Calculated properties

We ran DFT (PBE) on ordered Ba₀.₅Sr₀.₅RuO₃ (Imm2) (+1.6% equibiaxial strain in (001)) and found that its density of states within about 0.2 eV of the Fermi energy is 0.386 states/eV per atom, its spin polarization ratio near the Fermi energy is -44.59 %, its largest atomic spin magnetic moment is 1.339 μ_B, its E_strained − E_unstrained is 5.136 meV per atom and its average in-plane normal stress (+ tensile, − compressive) is 4.152 GPa.

We ran DFT-LDA on ordered In₀.₅Ga₀.₂₅Al₀.₂₅Sb (Pmm2) and found that its lattice parameter along the a axis is 4.439 Å, its cell length b is 8.880 Å, its lattice constant c is 6.265 Å, its crystal density is 5.469 g/cc, its mean NN distance is 2.684 Å and its shortest bond length from Sb to its first coordination sphere is 2.645 Å.

When β-tridymite SiO₂ (P6₃/mmc) (-1.2% equibiaxial strain in (0001)) is calculated with PBE+D3, the calculated Eg is 5.4 eV. Measurements on unstrained SiO2 (phase not stated) find a band gap of 9.0 eV (300 K).

We ran DFT (PBEsol) on Sb1 Se3 (P4/mmm) and found that its mean atomic volume is 24 Å³/atom.

When Mo3 W4 (Fmm2) is calculated with EAM (force field), the mean atomic volume is 16 Å³/atom.

We ran DFT (PBE) on TaGe (Fm-3m) and found that its density of states within about 0.2 eV of the Fermi energy is 0.596 states/eV per atom, its Hill shear modulus is 61.53 GPa, its VRH Young's modulus is 162.6 GPa, its stiffness matrix element C11 is 367.3 GPa, its stiffness matrix element C12 is 43.32 GPa and its stiffness matrix element C44 is 27.80 GPa.

We ran DFT (PBE) on Cr1 In1 Mn4 (P6₃mc) and found that its mean atomic volume is 13 Å³/atom.

When Ge1 Li2 S4 Sr1 (I4̄2m) (-0.8% equibiaxial strain in (001)) is calculated with DFT-LDA, the mean atomic volume is 20 Å³/atom. Measurements on unstrained Ge1 Li2 S4 Sr1 (I-42m) find a volume of 20.73 Å³/atom (293 K, diffraction).